Simulation summary

According to r2SCAN meta-GGA, CrB-type strontium monogermanide has a resistivity times mean free path along worst axis of 94.3 ×10⁻¹⁶ Ω m².
According to r2SCAN meta-GGA, orthorhombic Sc₅As₂Se₂ in Cmce, no. 64 has a net moment of 0.00 μB/atom.
At the r2SCAN+rVV10 level, orthorhombic TiBi₄ in Ibam, no. 72 shows a states at the Fermi level of 0.57 per eV per atom.
At the r2SCAN meta-GGA level, rhombohedral AgZr₄S₈ in R3̄m, no. 166 shows an absorption of a small sphere in water (400 to 700 nm) of 8.6 μm²/μm³ and an absorption of a small sphere in water (700 to 1350 nm) of 0.66 μm²/μm³.
At the r2SCAN meta-GGA level, tetragonal LaYInGa in P4mm, no. 99 shows a plasma frequency of 3.65 eV, a rms Fermi velocity of 4.76 ×10⁵ m/s, a resistivity times mean free path of 20.5 ×10⁻¹⁶ Ω m², a lowest plasma frequency of 3.09 eV, a highest plasma frequency of 3.90 eV and a resistivity times mean free path along best axis of 18.6 ×10⁻¹⁶ Ω m².
According to r2SCAN meta-GGA, orthorhombic ScCo₅Ga₇ in Imm2, no. 44 has a magnetisation of 0.41 T and a spin polarisation at Fermi level of -31 %.
At the r2SCAN meta-GGA level, rhombohedral LaY₂Mg₉ in R3̄m, no. 166 shows a shear modulus of 25.7 GPa, a Young's modulus of 64.1 GPa, a Poisson ratio of 0.25, a density of 2.83 g/cm³, a hydrostatic bulk modulus of 42.0 GPa and a universal anisotropy index of 0.08.
At the r2SCAN+U level, orthorhombic BaYb₂CuO₅ in Pnma, no. 62 shows a volume of 13.2 Å³/atom. In experiments on it, the volume is 13.28 Å³/atom (diffraction).
At the r2SCAN meta-GGA level, trigonal LaMgAg₂Al₂ in P3̄m1, no. 164 shows a colour CIELAB (L*) of 76, a colour CIELAB (a*) of -2, a colour CIELAB (b*) of -2 and a colour CIELAB (C*) of 3.
At the r2SCAN meta-GGA level, monoclinic Ba₂Rh₂Sn₃ in C2/m, no. 12 shows a nearest neighbours (Rh–Sn) of 2.70 Å and a nearest neighbours (Ba–Rh) of 3.30 Å.
According to r2SCAN meta-GGA, hexagonal LaYPd₄Al₂ in P6̄m2, no. 187 has a resistivity times mean free path along worst axis of 25.0 ×10⁻¹⁶ Ω m².
According to r2SCAN+rVV10, CeS3 in P21/m has an electron mass within layers of 12 m_e, an electron density of states mass of 27 m_e, an effective density of conduction states at 300 K of 3.4e+21 per cm³, a distance to the next conduction band of 0.00 eV, a hole mass of 2.3 m_e and a hole mass within layers of 1.6 m_e.
According to r2SCAN meta-GGA, tetragonal ScZrRhAu in P4mm, no. 99 has a plasma frequency of 4.25 eV, a rms Fermi velocity of 3.82 ×10⁵ m/s, a resistivity times mean free path of 11.7 ×10⁻¹⁶ Ω m², a lowest plasma frequency of 3.66 eV, a highest plasma frequency of 4.51 eV and a resistivity times mean free path along best axis of 9.89 ×10⁻¹⁶ Ω m².
According to r2SCAN meta-GGA, orthorhombic Sc₃Rh in Pnma, no. 62 has a wavelength (dip in reflectance) of 460 nm and a reflectance (dip in reflectance) of 42 %.
At the r2SCAN meta-GGA level, RbSiH5 in Ima2 shows a hole mass (along b) of 1.2 m_e, a hole mass (along a) of 1.3 m_e and a hole mass (along c) of 1.5 m_e.
According to r2SCAN meta-GGA, rhombohedral CuInSeS in R3m, no. 160 has an electrons per atom (filled shells, Cu 3d) of 9.7, a band centre from the Fermi level (filled shells, Cu 3d) of -2.27 eV, an electrons per atom (filled shells, In 5s) of 1.1, a band centre from the Fermi level (filled shells, In 5s) of -7.29 eV, an electrons per atom (filled shells, In 5p) of 1.5 and an electrons per atom (filled shells, Se 4p) of 4.8.